When Li8OTe3 (space group No. 221) is calculated with DFT (PBE), the volume is 18.7 Å^3/atom.
We ran PBE+U on Li3AuCr2O6 (space group C2/m) and found that its E_f is -1.86 eV per atom.
When C4Nb2TaW (space group No. 25) is calculated with SCAN, the density of states within about 0.2 eV of the Fermi energy is 0.588 states/eV per atom.
When AlInP2 (space group No. 115) (ε = +1% along [001], all other strain components zero) is calculated with DFT (PBEsol), the lowest optical phonon frequency at Γ (imaginary shown as negative) is 97.78 cm⁻¹ and the mean clamped-ion dielectric constant is 9.598.
When Ni2O5Sr3 (space group No. 71) is calculated with TPSS, the calculated band gap is 0.00 eV.
We ran DFT (PBE) on GeSi (space group No. 164) (+1.5% equibiaxial strain in (0001)) and found that its out-of-plane strain ε⊥ for the (0001) orientation is -0.424 %.
We ran DFT (PBEsol) on B2 MgAu (space group Pm-3m) and found that its E_f is -0.60 eV per atom.
We ran HSE06@PBE on AgAuBiK4Sb (space group No. 8) and found that its calculated band gap is 1.54 eV.
We ran MACE-MPA-0 (machine-learned potential) on tin dioxide (space group No. 70) and found that its volume is 23.5 Å^3/atom. In experiments on SnO2 (P42/mnm), the volume is 11.92 Å³/atom (diffraction).
When titanium(III) oxide (space group No. 166) (at 3 GPa) is calculated with DFT (PBE) (remark: without LO-TO splitting), the highest optical phonon frequency at Γ is 884 cm⁻¹. In the lab, Ti2O3 (R-3c) at ambient pressure shows a highest zone-centre phonon of 567 cm⁻¹ (298 K, Eg mode, Raman).
We ran MACE-MPA-0 (machine-learned potential) on GaIn2O6Sc (space group No. 146) and found that its lowest optical phonon frequency at Γ (imaginary shown as negative) is 134.0 cm⁻¹.
When NbS4Sb (space group No. 156) (same cell size and shape as SbVS4) is calculated with DFT-LDA, the calculated band gap is 0.00 eV.
When ZrTi5N6 (space group C2/m) is calculated with DFT (PBEsol) (remark: doubtful: it includes the strain energy of another functional's geometry), the E_f is -1.88 eV per atom.
When MnCoPtNi5 (space group Pmmm) (-1% biaxial strain in the (001) plane) is calculated with DFT (PBE), the longest Ni bond length in the first coordination shell is 2.622 Å and the out-of-plane strain ε⊥ for the (001) orientation is 0.748 %.
We ran PET-MAD-S 1.6+D3(BJ) (machine-learned potential) on β-Si3N4 (space group P63/m) (started as P63) and found that its relative energy E_rel (reference: P63/m structure) is 0.00 meV/atom.
When Ge2NiPt3Si2 (space group No. 6) (-3% equibiaxial strain in (001)) is calculated with SevenNet-l3i5 (machine-learned potential), the volume is 15.1 Å^3/atom.